Crystal & Symmetry & System & Functional & Remark & Result & lab value \\
\hline
Sn2Nb2O7 & C2/m & - & DFT-PBEsol & - & atomic volume 14 A^3/atom & - \\
LiNaTa$_2$O$_6$ & Amm2 & - & r²SCAN+rVV10 & - & atomic volume 12 A^3/atom & - \\
In2Te & Cmcm & at 4 GPa & DFT-r2SCAN & - & longest In bond length in the first coordination shell 3.077 Å; (V − V$_0$)/V$_0$ -9.663 % & - \\
WReS2Te2 & Cm & at 2 GPa & r²SCAN+D3(BJ) & - & electronic density of states near the Fermi level (within about 0.4 eV) 0.184 states/eV per atom & - \\
C$_{16}$H$_4$Cl$_4$N$_4$ & P$\bar{1}$ & +1% (001) biaxial strain & r²SCAN+D3(BJ) & - & longest N bond length in the first coordination shell 1.383 Å; ε$_⊥$ (normal to the (001) plane) -1.576 % & - \\
Y3SbO6 & R-3 & - & M06-SX & - & computed energy band gap 3.3 eV & - \\
Sc4Ag2LiAl & R-3m & - & DFT-r2SCAN & - & ρ 4.446 g/cm3; mean NN distance 2.941 Å; unit-cell edge length a 4.831 Å; lattice parameter c 23.81 Å; mean Li-site bond distance (CN = 8) 2.985 Å & - \\
IrTl$_2$AsO$_8$ & Cmmm & - & DFT (LDA) & doubtful: the smearing may have much effect on the result & spin polarisation near the Fermi level 6.93 %; max. atomic spin moment m$_s$ 0.352 μB & - \\
RhCo$_6$Pt & P4/mmm & - & PBEsol+DMFT & - & maximum dynamically screened moment of a d shell in the paramagnetic state 0.856 μB; largest instantaneous d-shell magnetic moment 1.665 μB; quasiparticle mass enhancement factor m*/m$_b$ 2.231 & - \\
La$_2$AlInO$_6$ & R$\bar{3}$ & - & DFT-PBEsol & doubtful & direction-averaged hole mass m$_h$ (harmonic mean) 1.510 m₀ & - \\
Cr$_4$Mg$_2$CAs & P$\bar{3}$m1 & - & HISS & doubtful & atomic volume 17 A^3/atom & - \\
FeAu9Zn2 & P4/mmm & - & PET-OMat-S (machine-learned potential) & - & atomic volume 17 A^3/atom & - \\
Cr$_2$PdTe$_6$ & P$\bar{3}$1m & under 8 GPa pressure & DFT-PBEsol & - & computed energy band gap 0.0 eV & - \\
CaPbTl2Se2I2 & R3m & - & DFT (LDA) & - & direction-averaged hole mass m$_h$ (harmonic mean) 0.341 m₀ & - \\
Li10Zn4O9 & P42/nmc & - & SG4 & - & direction-averaged hole mass m$_h$ (harmonic mean) 1.793 m₀ & - \\
Rb8SeSTe2 & #10 & - & DFT-HSE06 & - & unit-cell edge length a 10.09 Å; lattice constant b 5.834 Å; lattice parameter c 10.11 Å; ρ 3.109 g/cm3; mean NN distance 3.473 Å; conventional-cell β 109.5 degrees & - \\
BaCa$_3$S$_4$ & Cmmm & Cmmm configuration & DFT-HSE06 & - & atomic volume 26 A^3/atom & - \\
Nb$_6$AgHg$_3$ & Amm2 & - & r²SCAN+SOC & - & electronic density of states near the Fermi level (within about 0.2 eV) 0.527 states/eV per atom & - \\
defect chalcopyrite HgIn$_2$Se$_4$ & - & - & HSE06@PBE & - & computed energy band gap 1.3 eV & band gap 1.58 eV (experimental column of Table 2) \\
Y$_3$Ni$_4$Pb$_4$ & Immm & - & MACE-MPA-0 (machine-learned potential) & without LO-TO splitting & highest-frequency Γ mode without LO–TO splitting 178 cm⁻¹ & - \\
Ti$_3$InN & Pm$\bar{3}$m & -2.4% axial strain in the [001] direction & MS-PBEl & - & atomic volume 15 A^3/atom & - \\
V$_4$Nb$_2$MoWTe$_{16}$ & Amm2 & - & r²SCAN+rVV10 & - & atomic volume 26 A^3/atom & - \\
Mg$_2$PbCl$_6$ & P$\bar{3}$1m & +1.5% (0001) biaxial strain & DFT-r2SCAN & - & atomic volume 25 A^3/atom & - \\
HfZr$_3$Pb$_2$As$_2$ & P$\bar{6}$m2 & - & DFT-PBEsol & - & atomic volume 22 A^3/atom & - \\